Calculated properties

1. ZrTiSi$_2$ [Cmmm]: DFT-LDA (remark: doubtful) mean Fermi velocity 3.920 10⁵ m/s
2. Hf$_2$ZrGeO$_8$ [R3m]: r2SCAN meta-GGA volume 10.4 Å³/atom
3. Li$_2$CoTiO$_4$ [P2/m]: GGA-PBE (remark: doubtful: it includes the strain energy of another functional's geometry) formation energy -2.10 eV/atom
4. MnCoP [Pnma], (001) plane strained biaxially by -0.75%: GGA-PBE lattice constant a 5.835 Å, lattice constant b 3.422 Å, lattice constant c 6.706 Å, density 7.185 g/cm³, mean distance to the nearest neighbour 2.259 Å, shortest distance from P to its first shell of neighbours 2.185 Å; vs experimental value: MnCoP (Pnma): a = 5.96, b = 3.49, c = 6.717 Å (diffraction, on the paper's own axes)
5. orthorhombic MnAl$_6$: MS2 density of states within about 0.4 eV of the Fermi level 0.286 states/eV per atom
6. WMo$_3$Te$_8$ [Imm2]: optB88-vdW hole mass (harmonic mean over directions) 1.359 m_e
7. MgCdZn$_2$S$_4$ [Amm2]: SevenNet-l3i5 (machine-learned potential) lowest optical phonon at the zone centre (negative if imaginary) 31.73 cm⁻¹
8. MnFe$_4$Pt$_2$Ni$_3$ [Pm]: GGA-PBE density of states within about 0.2 eV of the Fermi level 0.702 states/eV per atom, spin polarisation near the Fermi level -41.81 %, largest spin moment on one atom 3.352 μB